Computed values

Cd2As2O7 (space group No. 2) / DFT-LDA (remark: doubtful: it includes the strain energy of another functional's geometry) / formation energy -1.4 eV/atom
intermetallic CoAu7 (space group No. 139) / PBEsol+DMFT / largest lasting moment of a d shell in the paramagnet 1.909 μB / largest instantaneous moment of a d shell 1.980 μB
intermetallic CoRu3Ni3 (space group No. 44) / HISS / density of states within about 0.2 eV of the Fermi level 0.373 states/eV per atom / spin polarisation near the Fermi level -20.16 % / largest spin moment on one atom 2.033 μB
Pb3ZnSTe3 (space group R3m) / DFT (PBEsol) / calculated smallest direct gap 1.205 eV
magnesium tin mercury selenide MgSn2HgSe4 (space group No. 74), Imma chemical order, 62% hetero-pairs / r2SCAN meta-GGA / formation energy -0.6 eV/atom
zirconium indium nitride Zr3InN2 (space group No. 194), pressurized to 4 GPa / r2SCAN meta-GGA / lattice constant a 3.234 Å / lattice constant c 20.23 Å / density 7.548 g/cm³ / mean distance to the nearest neighbour 2.409 Å / shortest distance from Zr to its first shell of neighbours 2.273 Å / longest distance from Zr to its first shell of neighbours 2.279 Å
CaPtO3 (space group P63/mmc) / MACE-MPA-0 (machine-learned potential) / formation energy -1.5 eV/atom
hafnium tantalum vanadium carbide HfTa2VC3 (space group No. 160) / SevenNet-l3i5 (machine-learned potential) / formation energy -0.6 eV/atom
intermetallic PdNiAuIn (space group No. 47) / PET-OMat-S (machine-learned potential) (remark: without LO-TO splitting) / highest zone-center phonon frequency 190 cm-1
iridium lithium magnesium germanide Ir8Li3MgGe4 (space group No. 139) / PET-OMAD-S (machine-learned potential) / elastic constant C44 79.19 GPa / Poisson's ratio (Hill average) 0.294 / longitudinal speed of sound in a polycrystal 4.517 km/s / transverse speed of sound in a polycrystal 2.439 km/s / elastic Debye temperature 342.9 K
InSeS (space group No. 12) / DFT-LDA / lowest optical phonon at the zone centre (negative if imaginary) 53.65 cm⁻¹
Cu3Ge (space group Pm-3m), +0.75% shear strain between [001] and [110] / MACE-MPA-0 (machine-learned potential) / energy relative to the unstrained cell 0.082 meV/atom / shear stress 0.271 GPa
molybdenum tin platinum sulfide MoSnPtS6 (space group No. 156) / DFT-LDA / density of states within about 0.2 eV of the Fermi level 0.189 states/eV per atom
scandium tin germanide Sc4Sn3Ge (space group No. 25) / MACE-MPA-0 (machine-learned potential) / volume 23 Å³/atom
PbHg3SSe3 (space group No. 156), (0001) biaxial strain, ε_∥ = -4.5%, ε_⊥ = 0 / HSE06 hybrid DFT / calculated band gap 0.8 eV
Sc2Se (space group P63mc), on the lattice of Sc2S / r2SCAN meta-GGA / calculated band gap 0.0 eV
Bi2SO5 (space group No. 1), pressurized to 7.5 GPa / rMS-RPBEl / hole mass (harmonic mean over directions) 1.427 m_e
AlAsO4 (space group No. 20), -1% equibiaxial strain in (001) / SevenNet-l3i5 (machine-learned potential) / volume 16 Å³/atom; vs observed: unstrained AlAsO4 (P3121): volume = 13.61 Å³/atom (173 K, diffraction)
BiPSe3 (space group No. 11) / r2SCAN meta-GGA (remark: doubtful) / mean electron effective mass 0.17 m_e
PbGe2SeTe2 (space group Cm) / PET-OMat-S (machine-learned potential) / shear modulus (Hill average) 14.95 GPa / Young's modulus (Hill average) 38.56 GPa / Poisson's ratio (Hill average) 0.290 / longitudinal speed of sound in a polycrystal 2.809 km/s / transverse speed of sound in a polycrystal 1.529 km/s / elastic Debye temperature 163.9 K
gold indium antimonide Au6In2Sb (space group No. 12) / r2SCAN meta-GGA (remark: doubtful: it relaxed to a cell whose proportions differ from the given one's by over 8%) / lowest optical phonon at the zone centre (negative if imaginary) -44.82 cm⁻¹
bismuth niobium oxide BiNbO4 (space group No. 15) / DFT-LDA (remark: doubtful: it includes the strain energy of another functional's geometry) / formation energy -2.5 eV/atom
Ru2Co2Cu2AlGa (space group P4mm) / DFT-LDA (remark: doubtful: it includes the strain energy of another functional's geometry) / formation energy 0.0 eV/atom
Au4Ag3CdIn (space group P-1), P-1 order with 100% unlike pairs / r2SCAN meta-GGA / volume 18 Å³/atom